We ran rSCAN on PbCl2-type CaF2 (at 2.5 GPa) (remark: doubtful: it includes the strain energy of another functional's geometry) and found that its enthalpy relative to the fluorite phase is 16.60 meV/atom.
When InGaO3 (space group R-3c) is calculated with PBEsol, the V/N is 10.8 Å^3/atom. When InGaO3 (P63/mmc) is measured, the volume is 11.42 Å³/atom (diffraction).
We ran PBEsol on zinc-blende BiGa and found that its ν_VRH is 0.284, its longitudinal acoustic velocity (polycrystalline average) is 3.108 km/s, its transverse sound velocity vt of the polycrystalline aggregate is 1.708 km/s and its Debye characteristic temperature from elastic data is 179.0 K.
When Ge5Si6C5 (space group Cm) (at 4 GPa) is calculated with r²SCAN, the near-Fermi-level density of states (DOS, window half-width ≈ 0.4 eV) is 0.110 states/eV per atom.
When InB4AlN6 (space group P3m1) is calculated with r²SCAN, the near-Fermi-level density of states (DOS, window half-width ≈ 0.4 eV) is 0.067 states/eV per atom.
We ran PET-OMAD-S (machine-learned potential) on Al2NiCo (space group P4/mmm) (at 4.5 GPa) and found that its frequency of the lowest Γ-point optical mode (negative values denote imaginary frequencies) is 190.9 cm-1.
When Ti3Pt (space group Pm-3n) (+1.5% uniaxial strain along [111]) is calculated with MEAM (force field), the V/N is 16.5 Å^3/atom. As measured, unstrained Ti3Pt (Pm-3n) has a volume of 15.91 Å³/atom (diffraction).
We ran PBE on Cr2LaBO6 (space group R32) (+0.75% shear strain between [1-100] and [0001]) and found that its nearest-neighbor distance averaged over all atoms is 1.746 angstrom, its shortest B–X distance (X in the first shell) is 1.445 angstrom and its maximum distance from B to its first-shell neighbors is 1.447 angstrom.
We ran PBEsol on NaI (space group Fm-3m) (+0.8% biaxial strain in the (110) plane) (remark: without LO-TO splitting) and found that its ω_max(Γ) is 120 cm-1. When NaI (Fm-3m) is measured, the highest zone-centre phonon is 115 cm⁻¹ (film, far-infrared transmission).
We ran PBEsol on tetragonal NaNbO3 (space group P4/mbm) (+0.5% biaxial strain in the (100) plane) (remark: doubtful) and found that its directional harmonic mean hole mass ⟨1/mh*⟩⁻¹ is 1.643 mₑ.
We ran SevenNet-0 (machine-learned potential) on RhPtO4 (space group Pmmm) (-2.4% biaxial strain in the (001) plane) and found that its strain energy is 22.53 meV/atom and its average in-plane normal stress (+ tensile, − compressive) is -13.90 GPa.
When B5AlP4As2 (space group Cm) is calculated with r²SCAN, the effective mass of electrons is 0.31 mₑ.
We ran Stillinger-Weber (force field) on Cd2SSe (space group P3m1) and found that its frequency of the lowest Γ-point optical mode (negative values denote imaginary frequencies) is 55.55 cm-1.
We ran PBE+D3(BJ) on SiPCl (space group Ima2) and found that its effective mass of electrons is 0.70 mₑ.
We ran r²SCAN on VAgOSe (space group Pmm2) and found that its near-Fermi-level density of states (DOS, window half-width ≈ 0.2 eV) is 0.357 states/eV per atom, its average Fermi velocity is 2.941 10⁵ m/s, its spin polarization near EF is 88.32 % and its largest local magnetic moment (spin contribution) is 1.914 μB.
We ran PBE+rVV10L on AlCd4Sr5 (space group P4/mmm) and found that its enthalpy of formation is -0.28 eV/atom.